DFT results

crystal & space group & system & lab value & method & mean atomic volume [Å^3/atom] \\
\hline
Hf8TeSeS2 & Imm2 & - & - & SG4 & 20 \\
BaAgAl & P4/nmm & - & - & r2SCAN+SOC & 30 \\
rhombohedral Lu$_2$Ru$_3$Pt intermetallic & R$\bar{3}$m, #166 & - & - & BEEF-vdW & 18 \\
wurtzite magnesium selenide & - & -0.75% (11$\bar{2}$0) biaxial strain & - & PET-OMat-S (machine-learned potential) & 27 \\
rhombohedral ordered In$_{0.75}$Ga$_{0.25}$Se & R3m, #160 & uniaxial [11$\bar{2}$0] strain of -1.6% & - & rVV10 & 29 \\
CuAu2PdIn & P3m1 & - & - & DFT (LDA) & 17 \\
rhombohedral ordered In$_{0.6}$Ga$_{0.2}$Al$_{0.2}$N & R3m, #160 & +3% (10$\bar{1}$0) biaxial strain & - & B3LYP & 15 \\
orthorhombic KH$_2$SI & Pmma, #51 & - & - & DFT-HSE06 & 31 \\
orthorhombic MgPb$_2$SSe$_2$ & Cmc2$_1$, #36 & - & - & DFT-PBEsol & 26 \\
trigonal CaCd$_2$P$_2$ (calcium cadmium phosphide) & P$\bar{3}$m1, #164 & - & volume 22.28 Å³/atom (diffraction) & DFT-r2SCAN & 23 \\
tetragonal zinc sulphide & P4$_2$/mnm, #136 & - & ZnS (8-layer polytype, P63mc): volume 19.71 Å³/atom (diffraction) & AM05 & 21 \\
trigonal CsSnGaCl$_6$ (cesium tin gallium chloride) & P312, #149 & - & - & PBEsol+D3(BJ) & 32 \\